NbO<sub>2</sub> (I4<sub>1</sub>/a, no. 88), -0.75% isotropic strain within the (001) plane by GGA-PBEsol → volume per atom 11.4 Å3/atom
NbWCaKO6 (No. 216) by DFT-LDA → volume per atom 12.1 Å3/atom
α-FeSO<sub>4</sub> (Cmcm, no. 63) by GGA-PBE → volume per atom 12.1 Å3/atom [experiment: FeSO4 (Pnma): volume 11.81 Å³/atom (293 K, diffraction)]
Ga<sub>3</sub>AlN<sub>3</sub>P (P3m1, no. 156) by GGA-PBE → volume per atom 13.5 Å3/atom
PrN (Fm-3m, no. 225) by GGA-PBEsol → volume per atom 15.4 Å3/atom [experiment: volume 16.93 Å³/atom (diffraction)]
Pb<sub>2</sub>HgSn<sub>2</sub>Te<sub>5</sub> (P4mm, no. 99), -1% isotropic strain within the (001) plane by r²SCAN → volume per atom 31.2 Å3/atom
TiNb<sub>2</sub>TaC<sub>4</sub> (P2/m, no. 10) by PET-OMat-S (machine-learned potential) → volume per atom 11.1 Å3/atom
TaMnFe (Amm2), -2% uniaxial strain along [100] by PET-OMat-S (machine-learned potential) → volume per atom 12.8 Å3/atom